First-principles data

We ran PBE on Ga5AlBi6 [Cm, No. 8] and found that its ρ is 6.734 g cm⁻³, its average distance from each atom to its closest neighbor is 2.786 Å, its cell length a is 16.88 Å, its cell length b is 4.561 Å, its lattice parameter c is 10.85 Å and its conventional unit-cell parameter β is 105.8 degrees.
We ran r²SCAN on ordered Ga$_{0.375}$Al$_{0.625}$As [P3m1, trigonal] (P3m1 order with 38% unlike pairs) and found that its ρ is 4.288 g cm⁻³, its average distance from each atom to its closest neighbor is 2.454 Å, its cell length a is 4.001 Å and its lattice parameter c is 26.35 Å.
We ran PBE on LiBiF6 [R-3] and found that its ρ is 4.621 g cm⁻³, its average distance from each atom to its closest neighbor is 2.041 Å, its lattice parameter c is 14.19 Å and its mean distance between the bismuth site and the 6 closest atoms is 2.039 Å. In the lab, LiBiF6 (R-3) shows a = 5.181, c = 13.99 Å (diffraction).
When Y$_2$HfTiO$_7$ [C2/m, monoclinic] (C2/m order with 0% unlike pairs) is calculated with PBE, the ρ is 4.948 g cm⁻³, the average distance from each atom to its closest neighbor is 1.959 Å, the cell length a is 11.67 Å, the cell length b is 9.514 Å, the lattice parameter c is 6.853 Å and the conventional unit-cell parameter β is 114.4 degrees.